* LuSi2NbO8 (I-4m2): DFT-PBEsol n∞ (orientational average) 2.132, birefringence (ne − no) 0.084
* In2AlBi3 (Cm): DFT-PBEsol mean density of states in a window of roughly ±0.2 eV centred on EF 0.421 states/eV per atom
* Ga2S3 (R-3c): TM (remark: doubtful: the cell isn't fully relaxed) volume per atom 18.0 Å^3/atom; vs expt.: Ga2S3 (Cc): volume 21.34 Å³/atom (294 K, diffraction)
* barium gallium hydride BaGa₂H₆ (R3m): GAM (remark: doubtful) harmonic average of the effective mass of holes over crystal directions 1.177 m₀